DFT results

formula & symmetry & case & theory & remark & result & experiment \\
\hline
Y$_2$FeAlO$_6$ & P4/mmm & at 12 GPa & RPBE & - & net magnetic moment 0.21 μB/atom & - \\
ordered InGa$_{0.5}$Al$_{0.5}$O$_3$ & P-6m2 & - & DFT (PBEsol) & - & shear modulus (Hill average) 83.02 GPa; Young's modulus (Hill average) 217.6 GPa; elastic constant C11 288.6 GPa; elastic constant C12 153.1 GPa; elastic constant C13 135.6 GPa & - \\
SnTiO$_3$ & - & atomically thin sheet, on the lattice of SnHfO3 & DFT (PBEsol) & - & ionization energy 5.19 eV & - \\
Cu$_3$CoNi$_2$P$_3$ & Amm2 & -1.5% biaxial strain in the (010) plane & DFT (PBE) & doubtful & mean in-plane stress, positive in tension -2.873 GPa & - \\
arsenopyrite iron arsenic sulfide & - & -4.5% biaxial strain in the (100) plane & DFT (PBE) & doubtful & lattice constant a 5.791 Å; lattice constant b 5.412 Å; lattice constant c 5.498 Å; density 6.716 g/cm³; mean distance to the nearest neighbour 2.180 Å; shortest distance from S to its first shell of neighbours 2.120 Å & FeAsS (P21/c): a = 5.761, b = 5.684, c = 5.767 Å (single crystal, 298 K, single-crystal X-ray diffraction, on the paper's own axes); unstrained FeAsS (arsenopyrite, P21/c): density = 6.07 g/cm³ (natural mineral) \\
ordered Nb$_{0.5}$Ta$_{0.5}$C & P4/mmm & - & DFT (PBEsol) & - & formation energy -0.65 eV/atom & - \\
RbRu$_2$Ge$_2$ & Fddd & +2% biaxial strain in the (100) plane, other dimensions held & DFT (PBE) & - & energy relative to the unstrained cell 9.933 meV/atom; mean in-plane stress, positive in tension 3.655 GPa & - \\
molybdenum mononitride & P6$_3$/mmc & - & DFT (PBEsol) & - & volume 9.9 Å³/atom & MoN (P63mc): volume = 10.01 Å³/atom (diffraction) \\
CsLaS$_2$ & R-3m & +3% biaxial strain in the (0001) plane & DFT (PBEsol) & - & strain normal to the (0001) plane -2.218 % & - \\
scandium niobate & P-4m2 & on the lattice of YNbO4 & DFT (PBEsol) & - & theoretical band gap 1.90 eV & unstrained ScNbO4 (monoclinic wolframite-type, P2/c): band gap = 4.8 eV (powder, UV-vis diffuse reflectance) \\
ordered In$_{0.75}$Ga$_{0.25}$As & Pm & - & DFT (PBE) & - & mean distance from the As site to its 4 nearest neighbours 2.635 Å & - \\
Mn$_3$Al & I4/mmm & +2% biaxial strain in the (001) plane & DFT (PBE) & - & density of states within about 0.2 eV of the Fermi level 0.931 states/eV per atom; mean Fermi velocity 2.539 10⁵ m/s; spin polarisation near the Fermi level -53.53 %; largest spin moment on one atom 2.571 μB & - \\